Simulation summary

In₈TiSi₇O₂₈(111) (Cm)
functional: r2SCAN
surface energy: 1.04 J/m2

HfAl₂Ge (I4/mmm)
functional: r2SCAN
energy of formation: -0.38 eV/atom

AuSc16Mo7O48 (Fmmm)
functional: r2SCAN
bulk modulus: 187 GPa

Mg₂Pd₃Au (Cmmm)
functional: r2SCAN
net moment: 0.00 μB/atom

Ga₄TiO₈ (C2/m), point defect Nᵢ
functional: the study of a defect (r²SCAN, against HSE06's band edges)
defect's formation energy in mid-gap, under the growth that favours it: 4.60 eV
interstitial's formation energy in mid-gap, from its element: 3.57 eV

CuAlGeTe₄ (I4̄)
functional: derived from HSE06, and from the study of doping limits (r²SCAN+rVV10, against HSE06's band edges)
span between the two doping limits: 0.49 eV

NiCrTe₄ (C2/m)
functional: r²SCAN+rVV10
energy of formation: -0.27 eV/atom

Cd₆PdO₈ (Fm3̄m)
functional: r²SCAN+rVV10
energy of formation: -1.18 eV/atom

CaInI3 (Cmcm)
functional: HSE06
calculated band gap: 3.64 eV

BiSbSi₂Te₆ (R3)
functional: r²SCAN+rVV10
density: 5.80 g/cm³
energy above competing phases: 0 meV/atom
cohesive energy: 3.18 eV/atom

Sr₂MnCl₆ (P2₁/c)
functional: r²SCAN+U+rVV10
energy of formation: -2.45 eV/atom

orthorhombic perovskite YGaO₃, pH: 7
functional: a Pourbaix diagram (r²SCAN, with tabulated energies of ions and oxides)
driving force to decompose in water at pH 7 and 1.23 V: 0.08 eV per atom
share of its atoms other than O and H that dissolve or leave as gas at pH 7 and 1.23 V: 50 %
volume of the solids with oxygen that it turns into at pH 7 and 1.23 V, over its own: 0.5

Pb₃₁VSe₃₂ (I4/mmm)
functional: r²SCAN+rVV10
energy of formation: -0.67 eV/atom

ZrO₂ (zirconium dioxide) (Pca2₁), point defect Beᵢ
functional: the study of a defect in HSE06 (with r²SCAN's lattice and size correction)
defect's donor level by HSE06, below the conduction-band bottom: 0.61 eV
defect's acceptor level by HSE06, above the valence-band top: 4.89 eV
defect's deepest level by HSE06, from the nearer band edge: 1.13 eV

CrSi₁₅(CN₂)₈N₁₆ (P1)
functional: r2SCAN
energy of formation: -0.73 eV/atom

Mg₈ZnN₆ (P6₃/mcm), point defect Si_N
functional: r²SCAN, against HSE06's band edges
defect's donor level, below the conduction-band bottom: 1.30 eV
defect's acceptor level, above the valence-band top: 1.36 eV
defect's deepest level, from the nearer band edge: 0.88 eV

LaB12 (Fm-3m), (100) surface
functional: r2SCAN
work function: 4.58 eV

SrPd₃In₂ (P6/mmm)
functional: r2SCAN
shear modulus: 45 GPa
Young's modulus: 117 GPa

Cs₃Mg₂Cl₇(001) (I4/mmm)
functional: r²SCAN+rVV10
surface energy: 0.14 J/m2

Ba₂SrIn₂O₆ (I4/mmm)
functional: r2SCAN
energy of formation: -2.45 eV/atom

miassite (Rh₁₇S₁₅)
functional: r2SCAN
bulk modulus: 174 GPa

ordered Sr₁.₇₅Ca₀.₂₅MnFeO₆ (R3m), point defect Va_O⁰
functional: r2SCAN
change of the net moment by a vacancy: 1.99 μB

Ga₁₅Sn₈IrO₃₂(110) (P1)
functional: r2SCAN
remark: may be polar
surface energy: 0.91 J/m2

SrLaMgRuO6 (Pc), (10-1) surface
functional: r2SCAN
surface energy: 1.51 J/m2

Hf₅TaN₆ (C2/m), compare: mixture
functional: LDA
calculated band gap in LDA: 0.00 eV

ZrIr₂Si₂(112) (I4/mmm)
functional: the study of adsorption in HSE06+D4 (starting from r²SCAN's structures)
adsorption energy of H by HSE06+D4: -0.827 eV

ordered Mg₀.₅Cd₀.₂₅Zn₀.₂₅S (I4̄2m)
functional: HSE06
net moment: 0.00 μB/atom

AgSbTe (C2/m)
functional: HSE06
calculated band gap: 0.00 eV

Y₂PbO (I4̄2d)
functional: HSE06
calculated least direct gap: 0.40 eV

Y₂Ir₂Ge(111̄) (C2/c)
functional: r2SCAN
work function: 3.33 eV

MgZrBi (P4/nmm)
functional: a learned potential, on slabs that it relaxed and DFT didn't
mean surface energy of the equilibrium shape, from slabs that a learned potential relaxed and DFT didn't: 0.93 J/m²
share of the equilibrium shape on its main form of face, from slabs that a learned potential relaxed and DFT didn't: 44 %
flatness of the equilibrium shape, from slabs that a learned potential relaxed and DFT didn't: 1.8
elongation of the equilibrium shape, from slabs that a learned potential relaxed and DFT didn't: 1
sphericity of the equilibrium shape, from slabs that a learned potential relaxed and DFT didn't: 0.86

schafarzikite-type MgSb₂O₄
functional: r2SCAN
density: 5.11 g/cm³
energy above competing phases: -53 meV/atom
cohesive energy: 4.51 eV/atom
expt.: density = 5.09 g/cm³